First-principles data

According to r²SCAN, NaLuP2O6 in R3 (remark: without LO-TO splitting) has a highest zone-center phonon frequency of 1265 cm⁻¹.
At the SevenNet-0 (machine-learned potential) level, Cu3 Mo1 Ti4 in #99 (remark: without LO-TO splitting) shows a highest zone-center phonon frequency of 229 cm⁻¹.
At the PET-OMAD-S (machine-learned potential) level, Hf2NbGa in P4/mmm (remark: without LO-TO splitting) shows a highest zone-center phonon frequency of 187 cm⁻¹.
According to r²SCAN+D3(BJ), mercurous bromide (HgBr) in #139 (remark: without LO-TO splitting) has a highest zone-center phonon frequency of 210 cm⁻¹. In experiments on HgBr (I4/mmm), the highest zone-centre phonon is 220 cm⁻¹ (Raman and infrared spectroscopy).
At the rVV10 level, HfPtSe2Te2 in Pm (remark: without LO-TO splitting) shows a highest zone-center phonon frequency of 233 cm⁻¹.
At the r²SCAN level, Co4 Ga1 Ti1 in #216 (fixed LuCo4Ga cell) (remark: doubtful; without LO-TO splitting) shows a highest zone-center phonon frequency of 326 cm⁻¹.
According to HSE, As2 Cu1 Ga3 Se2 in #115 (P = 4.5 GPa) (remark: without LO-TO splitting) has a highest zone-center phonon frequency of 298 cm⁻¹.
At the r²SCAN level, InAl6Sb3As4 in C2/m (remark: without LO-TO splitting) shows a highest zone-center phonon frequency of 271 cm⁻¹.